Computed values

monoclinic Ca3WO6 (C2/m) / HSE06 / a-axis lattice constant 9.730 Å / lattice parameter b 5.722 Å / c 5.649 Å / density ρ 5.072 g/cc / average nearest-neighbor distance ⟨d_NN⟩ 2.032 Å / ∠(a, c) of the conventional cell 123.6 deg
monoclinic CsAlSe3 (Cc), biaxial ε_∥ = +1.6%, (001) plane / HSE06 (remark: doubtful: two programs disagree under PBEsol) / a-axis lattice constant 8.497 Å / c 6.806 Å / smallest first-neighbour distance of cesium 3.739 Å / distance from cesium to the furthest atom in its first coordination sphere 4.160 Å
tetragonal Ra2AuInO4 (P4/mmm), biaxial ε_∥ = +1.5%, (110) plane / HSE06 / a-axis lattice constant 4.227 Å / c 8.694 Å / density ρ 8.850 g/cc / average nearest-neighbor distance ⟨d_NN⟩ 2.271 Å / smallest first-neighbour distance of indium 2.114 Å / distance from indium to the furthest atom in its first coordination sphere 2.335 Å
rhombohedral NaMoCl6 (R-3), uniaxial [0001] strain of +3% / r2SCAN / a-axis lattice constant 6.296 Å / c 18.05 Å / density ρ 2.666 g/cc / average nearest-neighbor distance ⟨d_NN⟩ 2.400 Å / smallest first-neighbour distance of chlorine 2.338 Å / distance from chlorine to the furthest atom in its first coordination sphere 2.338 Å
tetragonal Co4Ni4AsP3 (I4mm), pressurized to 10 GPa / r2SCAN / a-axis lattice constant 4.837 Å / c 11.05 Å / density ρ 8.196 g/cc / average nearest-neighbor distance ⟨d_NN⟩ 2.149 Å / smallest first-neighbour distance of arsenic 2.183 Å / distance from arsenic to the furthest atom in its first coordination sphere 2.493 Å
tetragonal Na2InGaSe4 (I-4), pressurized to 1.5 GPa / HSE06 / a-axis lattice constant 6.681 Å / c 9.750 Å / density ρ 4.170 g/cc / average nearest-neighbor distance ⟨d_NN⟩ 2.533 Å / smallest first-neighbour distance of gallium 2.396 Å / distance from gallium to the furthest atom in its first coordination sphere 2.396 Å
tetragonal BeAg2GeS4 (I-4) / r2SCAN / a-axis lattice constant 5.667 Å / c 9.842 Å / density ρ 4.472 g/cc / average nearest-neighbor distance ⟨d_NN⟩ 2.241 Å / smallest first-neighbour distance of sulfur 2.116 Å / distance from sulfur to the furthest atom in its first coordination sphere 2.559 Å
post-perovskite MgGeO3 (Cmcm) / r2SCAN / a-axis lattice constant 2.809 Å / lattice parameter b 9.342 Å / c 6.931 Å / density ρ 5.292 g/cc / average nearest-neighbor distance ⟨d_NN⟩ 1.929 Å; vs experiment: MgGeO3 (ilmenite, R-3): density 4.97 g/cm³
orthorhombic HfSi2C3 (Imm2) / HSE06 / a-axis lattice constant 3.206 Å / lattice parameter b 9.866 Å / c 4.552 Å / density ρ 6.244 g/cc / average nearest-neighbor distance ⟨d_NN⟩ 1.926 Å / average nearest-neighbor distance around Hf (CN = 4) 2.161 Å
tetragonal B2CTe (I-42d), pressurized to 5 GPa / r2SCAN / a-axis lattice constant 4.542 Å / c 8.693 Å / density ρ 5.973 g/cc / average nearest-neighbor distance ⟨d_NN⟩ 1.838 Å / average distance from the Te site to its 4 nearest neighbors 2.273 Å
tetragonal La2W4SiGe3C2 (I4mm), uniaxial [110] strain of +1.6% / r2SCAN / a-axis lattice constant 6.042 Å / c 11.17 Å / density ρ 10.45 g/cc / average nearest-neighbor distance ⟨d_NN⟩ 2.357 Å / smallest first-neighbour distance of silicon 2.500 Å / distance from silicon to the furthest atom in its first coordination sphere 2.595 Å
AgAlO2 (Pna21) / HSE06 / a-axis lattice constant 5.451 Å / lattice parameter b 6.976 Å / c 5.406 Å / density ρ 5.391 g/cc / average nearest-neighbor distance ⟨d_NN⟩ 1.910 Å / average nearest-neighbor distance around O (CN = 2) 1.761 Å; vs experiment: a = 5.431, b = 6.98, c = 5.375 Å (diffraction, on the paper's own axes)
tetragonal Ti2NbSi2 (P4/mbm) / r2SCAN / a-axis lattice constant 6.701 Å / c 3.416 Å / density ρ 5.300 g/cc / average nearest-neighbor distance ⟨d_NN⟩ 2.506 Å / smallest first-neighbour distance of niobium 2.646 Å / distance from niobium to the furthest atom in its first coordination sphere 2.646 Å
PtNiGe2Si2 (R-3m), +1.2% uniaxial strain along [0001] / r2SCAN / a-axis lattice constant 4.039 Å / c 20.03 Å / density ρ 8.012 g/cc / average nearest-neighbor distance ⟨d_NN⟩ 2.447 Å / smallest first-neighbour distance of silicon 2.422 Å / distance from silicon to the furthest atom in its first coordination sphere 2.506 Å
Au5SiSb (P4/mmm) / PBEsol / a-axis lattice constant 4.295 Å / c 6.956 Å / density ρ 14.68 g/cc / average nearest-neighbor distance ⟨d_NN⟩ 2.688 Å
monoclinic CuCl3 (C2/m), uniaxial [001] strain of -2.4% / r²SCAN+D3(BJ) / a-axis lattice constant 5.957 Å / lattice parameter b 10.31 Å / c 5.833 Å / density ρ 3.304 g/cc / average nearest-neighbor distance ⟨d_NN⟩ 2.326 Å / smallest first-neighbour distance of copper 2.324 Å
W3MoSe8 (P-6m2) / r²SCAN+rVV10 / a-axis lattice constant 3.301 Å / c 26.27 Å / density ρ 8.567 g/cc / average nearest-neighbor distance ⟨d_NN⟩ 2.530 Å / smallest first-neighbour distance of selenium 2.527 Å / distance from selenium to the furthest atom in its first coordination sphere 2.531 Å
tetragonal La2PtSe (P4/mmm) / r2SCAN / a-axis lattice constant 4.298 Å / c 6.122 Å / density ρ 8.102 g/cc / average nearest-neighbor distance ⟨d_NN⟩ 3.039 Å
MnInAl (Pmmm) / PBEsol / a-axis lattice constant 4.420 Å / lattice parameter b 4.420 Å / c 5.513 Å / density ρ 6.066 g/cc / average nearest-neighbor distance ⟨d_NN⟩ 2.603 Å
rhombohedral In3Al2N2P3 (R3m) / r2SCAN / a-axis lattice constant 3.791 Å / c 46.46 Å / density ρ 4.473 g/cc / average nearest-neighbor distance ⟨d_NN⟩ 2.215 Å / smallest first-neighbour distance of aluminum 1.870 Å / distance from aluminum to the furthest atom in its first coordination sphere 2.347 Å
monoclinic CsKCd2SPo2 (Cm), biaxial ε_∥ = +2.4%, (001) plane / HSE06 / a-axis lattice constant 15.30 Å / lattice parameter b 4.837 Å / c 8.794 Å / density ρ 5.155 g/cc / average nearest-neighbor distance ⟨d_NN⟩ 2.882 Å / smallest first-neighbour distance of sulfur 2.520 Å
tetragonal CoCuAl (I4mm), uniaxial [110] strain of -3.6% / r2SCAN / a-axis lattice constant 2.776 Å / c 8.906 Å / density ρ 7.235 g/cc / average nearest-neighbor distance ⟨d_NN⟩ 2.397 Å / smallest first-neighbour distance of copper 2.454 Å / distance from copper to the furthest atom in its first coordination sphere 2.944 Å
orthorhombic BaSi2 (Pnma) / r2SCAN / a-axis lattice constant 9.024 Å / lattice parameter b 6.756 Å / c 11.61 Å / density ρ 3.633 g/cc / average nearest-neighbor distance ⟨d_NN⟩ 2.733 Å / average nearest-neighbor distance around Ba (CN = 9) 3.500 Å; vs experiment: a = 8.92, b = 6.75, c = 11.57 Å (diffraction, on the paper's own axes), density 3.68 g/cm³ (orthorhombic BaSi2 type)
Mg5ZnO6 (P4/mmm), at 6 GPa / r2SCAN / a-axis lattice constant 2.946 Å / c 12.49 Å / density ρ 4.333 g/cc / average nearest-neighbor distance ⟨d_NN⟩ 2.072 Å / smallest first-neighbour distance of zinc 2.083 Å / distance from zinc to the furthest atom in its first coordination sphere 2.118 Å